Simulation summary

Q: What does GGA-PBE give for trigonal ordered MgS₀.₅Se₀.₅ (space group P3m1, no. 156) (at 2 GPa)?
A: The static dielectric constant is 6.9.

Task: estimate the GGA-PBE result for an isolated sheet of ordered ZrS₀.₅Se₁.₅.
Answer: ionisation energy 6.36 eV

Task: estimate the GGA-PBEsol result for tetragonal NbNO (space group I4₁md, no. 109) (+1.5% biaxial strain in the (001) plane).
Answer: atomic volume 13.0 Å3/atom
When unstrained NbNO (P21/c) is measured, the volume is 10.65 Å³/atom (diffraction).

Task: estimate the LDA result for rhombohedral GaB₄N₄P (space group R3m, no. 160).
Answer: atomic volume 7.9 Å3/atom

Task: estimate the LDA result for orthorhombic ordered W₀.₅Mo₀.₅Si₂ (space group Cmme, no. 67).
Answer: D(E) averaged from about 0.4 eV below to about 0.4 eV above E_F 0.124 states/eV per atom

Q: What does GGA-PBE give for Nb4AsP3 (space group Cc) (Cc order with 50% unlike pairs) (remark: doubtful: it includes the strain energy of another functional's geometry)?
A: The ΔE_f is -0.94 eV per atom.

Q: What does r²SCAN give for rhombohedral Al₂CTe (space group R3m, no. 160)?
A: The conduction-band effective mass is 0.31 m0.

Q: What does GGA-PBEsol give for monoclinic InGaSe₃ (space group C2/m, no. 12)?
A: The mean first-shell distance at the Se site is 2.612 Å.

Task: estimate the GGA-PBEsol result for orthorhombic CoNiB (space group Ima2, no. 46).
Answer: net magnetization 0.27 Bohr magnetons per atom

Q: What does GGA-PBEsol give for monoclinic ordered Si₀.₅Ge₀.₂₅Sn₀.₂₅ (space group Cm, no. 8)?
A: The D(E) averaged from about 0.4 eV below to about 0.4 eV above E_F is 0.123 states/eV per atom.

Task: estimate the r2SCAN+D3(BJ) result for trigonal Hf₂TiSe₄Te₂ (space group P3m1, no. 156) (+2.4% biaxial strain in the (0001) plane, other dimensions held).
Answer: average nearest-neighbor distance ⟨d_NN⟩ 2.692 Å, minimum distance from Ti to its nearest neighbors 2.572 Å and distance from titanium to the furthest atom in its first coordination sphere 2.827 Å

Q: What does GGA-PBE give for cubic Y₆Ni₁₆Si₇ (space group Fm-3m, no. 225)?
A: The net magnetization is 0.00 Bohr magnetons per atom.

Task: estimate the HSE result for SrFCl (space group P4/nmm) (on the lattice of SrFBr).
Answer: calculated smallest direct gap 6.767 eV

Q: What does LDA give for hexagonal In₂GaAlO₆ (space group P-6m2, no. 187) (-3% uniaxial strain along [11-20])?
A: The atomic volume is 10.8 Å3/atom.

Q: What does HSE give for orthorhombic ordered GaP₀.₇₅As₀.₂₅ (space group Amm2, no. 38)?
A: The calculated band gap E_g is 2.06 eV.
Experimentally, GaP0.75As0.25 (alloy, F-43m) has a band gap of 2.12 eV (300 K, indirect, single-crystal epitaxial film, optical measurement).

Task: estimate the PBE+U result for Gd9Nb4As (space group P63/mmc).
Answer: net magnetization 5.17 Bohr magnetons per atom